Computed values

| Formula | Space group | Case | Functional | Remark | Result | observed |
|---|---|---|---|---|---|---|
| TiWC | Pmn21 | - | PET-OMAD-S (machine-learned potential) | without LO-TO splitting | highest phonon wavenumber at q = 0 (without LO–TO splitting) 699 1/cm | - |
| OsO4 | I-42m | under 4 GPa | r²SCAN+D3(BJ) | - | computed bandgap energy 3.3 eV | - |
| Cs2MgPbTe4 | I-42m | - | hybrid DFT (HSE06) | - | volume 41 Å³/atom | - |
| TiIrCu | Cmcm | on the lattice of ZrIrCu | hybrid DFT (HSE06) | - | N(E) within ~0.2 eV of E_F 0.543 states/eV per atom | - |
| K2MgSiS4 | I-42m | - | HSE06+BSE | - | ground-state direct-exciton binding energy 0.570 eV; n at 589 nm including e–h interaction 2.224 | - |
| Sc6O | P-31m | under uniaxial strain of -4.5% in the [0001] direction | DFT (r2SCAN) | - | N(E) within ~0.2 eV of E_F 1.331 states/eV per atom; energy relative to the unstrained structure 15.91 meV per atom; axial stress under uniaxial loading (tensile positive) -5.485 GPa | - |
| Ba2Pt2Zn | R-3m | - | DFT (r2SCAN) | without LO-TO splitting | highest phonon wavenumber at q = 0 (without LO–TO splitting) 184 1/cm | - |
| YPd2Al3 | P6/mmm | using the YCu2Al3 cell parameters | DFT (r2SCAN) | - | ρλ along the c-axis 11.89 10⁻¹⁶ Ω m² | - |
| Ga3NSb2 | Cm | - | hybrid DFT (HSE06) | - | volume 22 Å³/atom | - |
| ordered In0.75Ga0.25Sb0.5As0.5 | P3m1 | - | DFT (r2SCAN) | - | density 5.517 g/cm³; mean nearest-neighbour (NN) spacing 2.652 Å; a 4.395 Å; unit cell dimension c 14.53 Å; average Sb-site bond length (4 nearest neighbors) 2.782 Å | - |
| TaNi2Si3 | P-4m2 | - | DFT-PBEsol | - | volume 14 Å³/atom | - |
| CrRh4 | I4/m | - | AM05 | - | volume 13 Å³/atom | - |
| CsHS | P21/m | on the lattice of RbHS | hybrid DFT (HSE06) | - | computed minimum vertical band gap 4.395 eV | - |
| Zn5MgS6 | C2/m | - | DFT-PBEsol | - | lowest q = 0 optical phonon frequency ν_opt (minus sign if imaginary) 40.76 1/cm | - |
| Al5P3Se3 | Pmm2 | - | hybrid DFT (HSE06) | - | computed bandgap energy 1.7 eV | - |
| FePtNi10 | C2/m | uniaxial ε_[010] = -2.4%, ε_⊥ = 0 | EAM (force field) | without LO-TO splitting | highest phonon wavenumber at q = 0 (without LO–TO splitting) 332 1/cm | - |
| TiC | P-6m2 | - | DFT (r2SCAN) | - | volume 11 Å³/atom | TiC (Fm-3m): volume = 10.13 Å³/atom (diffraction) |
| CdZn3Hg2S5Se | Cm | - | hybrid DFT (HSE06) | - | computed minimum vertical band gap 1.397 eV | - |
| In3BSbAs3 | Amm2 | - | DFT (LDA) | - | K_0 65 GPa | - |
| RbNa2NbO4 | I-42m | - | HSE06+BSE | - | ground-state direct-exciton binding energy 1.464 eV; optical gap (lowest bright exciton) 4.626 eV; n at 589 nm including e–h interaction 1.808 | - |
| ordered Rb0.5K0.5Sr0.25Ca0.75Sb | Fmm2 | - | DFT (r2SCAN) | - | avg. distance from Sr to its 4 NNs 3.260 Å | - |
| In3GaNAs3 | R3m | - | DFT (r2SCAN) | - | N(E) within ~0.2 eV of E_F 0.110 states/eV per atom | - |
| MgSnO3 | Pnma | - | DFT (r2SCAN) | without LO-TO splitting | highest phonon wavenumber at q = 0 (without LO–TO splitting) 720 1/cm | - |
| RbLi2Sb | R-3m | - | PET-MAD-S 1.6 (machine-learned potential) | - | lowest q = 0 optical phonon frequency ν_opt (minus sign if imaginary) 42.76 1/cm; mean κ_lat (T = 300 K) 1.213 W/m-K; κ_lat ⊥ c at 300 K 1.633 W/m-K; lattice thermal conductivity κ_L along c at 300 K 0.374 W/m-K; average lattice thermal conductivity of the isotopically pure crystal at 300 K 1.244 W/m-K | - |